DFT results

At the r2SCAN meta-GGA level, MoLuC$_2$ (Pnma, orthorhombic) shows an average volume per atom of 12 Å3/atom.
According to r²SCAN+rVV10, tribarium silicate (I4/mcm, tetragonal) has an average volume per atom of 16 Å3/atom. As measured, it has a volume of 16.62 Å³/atom (diffraction).
According to r²SCAN+rVV10, AuHgRbSe$_2$ (Cmme, orthorhombic) has an average volume per atom of 29 Å3/atom.
At the an independent-particle absorption spectrum (r²SCAN, shifted to HSE06's gap) level, Zr$_2$ThGeO$_8$ (I$\bar{4}$2m, tetragonal) (remark: by direct transitions alone, 0.45 eV above the indirect gap) shows a photon energy at which the absorption coefficient reaches 1 μm⁻¹ of 6.08 eV.